Simulation summary

Within r2SCAN, AcVO4 [P6222] (no spin) is found to have a volume of 19.2 Å^3/atom.
MgBe4Se2S3 [P3m1] was studied in r2SCAN+rVV10, where its volume equals 16.4 Å^3/atom.
Within r2SCAN, Mg2Cd15Si6B2O32 [P-1] is found to have a volume of 12.4 Å^3/atom.
Within rev-vdW-DF2, Y3C4I2 [C2/m] is found to have a volume of 20.8 Å^3/atom.
Within r2SCAN, the zirconium indium tin hydride Zr2InSn3H4 [C2] is found to have a volume of 15.6 Å^3/atom.
Within r2SCAN, intermetallic MgHf2ZnAl8 [Pmmm] is found to have a volume of 16.8 Å^3/atom.
Within r2SCAN, NdYBI8 [C2] is found to have a volume of 49.5 Å^3/atom.
Within r2SCAN+rVV10, Zn2SF2 [P42/nmc] is found to have a volume of 14.2 Å^3/atom.
Within r2SCAN+U, ThV2O7 [P21/m] is found to have a volume of 17.2 Å^3/atom. In experiments on ThV2O7 (Pna21), the volume is 14.23 Å³/atom (293 K, diffraction).
Within PBEsol, the radium antimonide Ra4Sb3 [I-43d] is found to have a volume of 42.8 Å^3/atom.
Within r2SCAN, CoNiPt4 [P3m1] is found to have a volume of 14.1 Å^3/atom.
Within r2SCAN, ReOsGaSi2 [I4mm] is found to have a volume of 13.4 Å^3/atom.